DFT results

According to PBE, trigonal C1 Hf1 N1 Ti1 (space group #156) has a product of resistivity and electron mean free path in the ab plane of 19.52 10⁻¹⁶ Ω m² and a bulk resistivity × MFP, c direction of 7.577 10⁻¹⁶ Ω m². According to PBEsol, tetragonal ordered Mg0.5Hg0.5S (space group #115) (biaxial ε_∥ = -3.6%, (001) plane) has a unit cell dimension a of 3.965 Å, a lattice parameter c of 5.964 Å, a mass density of 5.119 g cm⁻³, a ⟨d_NN⟩ of 2.456 Å, a min. Mg–1NN distance of 2.431 Å and a d_max from Mg to its first coordination shell of 2.431 Å. At the LDA (VWN) level, hexagonal Nb1 Se2 Te2 Y1 (space group #187) shows a N(E) within ~0.2 eV of E_F of 0.978 states/eV per atom. According to RPBE, orthorhombic ordered BaZr0.5Ti0.5O3 (space group #25) has a calculated energy band gap of 2.38 eV. Experiment gives BaZr0.5Ti0.5O3 (alloy, Pm-3m) a band gap of 3.3 eV (diffuse reflectance).